Calculated properties

- A15 Nb3Pb: GGA-PBEsol cell length a 5.306 Å; vs observed: a = 5.333 Å (diffraction)
- Ce15B8N25 [R-3c, No. 167]: r²SCANh cell length a 14.233 Å, length of lattice vector c 20.905 Å; vs observed: a = 14.5, c = 21.155 Å (diffraction)
- K2Hg(CN)4 (potassium mercuricyanide) [Fd-3m, No. 227]: LAK cell length a 12.749 Å; vs observed: a = 12.79 Å (H1_1 (spinel type), diffraction)
- HfGeO4 (hafnium germanate) [I4_1/a, No. 88]: HSEsol cell length a 4.821 Å, length of lattice vector c 10.410 Å; vs observed: a = 4.849 Å (scheelite, X-ray diffraction)